DFT results

Formula  Symmetry  System  Functional  Remark  V/N [Å³/atom]  measured
Bi$_4$AsTe$_4$I  C2/m  biaxial ε$_∥$ = +1%, (100) plane  PBE+D3(BJ)  -  33  -
Sr$_2$HfTiO$_6$  P4/mmm  +0.5% strain applied along the [100] axis  PET-OMat-S (machine-learned potential)  -  13  -
Cu$_2$InScO$_4$  P-3m1  -  DFT-LDA  -  13  -
CdCuO$_2$  R3m  -0.5% strain applied along the [0001] axis  MACE-MPA-0 (machine-learned potential)  -  14  -
HfTiSi$_2$  Pmc2$_1$  +1.2% strain applied along the [100] axis  CHGNet 0.3.0 (machine-learned potential)  -  16  -
Tb$_3$Al  Pm-3m  +2% strain applied along the [111] axis  SevenNet-0 (machine-learned potential)  -  27  -
Ca$_2$SeTe  R3m  -  AM05  -  39  -
MnTe  Fm-3m  -  SevenNet-0 (machine-learned potential)  not the ground state  24  MnTe (P63/mmc): volume = 25.20 Å³/atom (diffraction)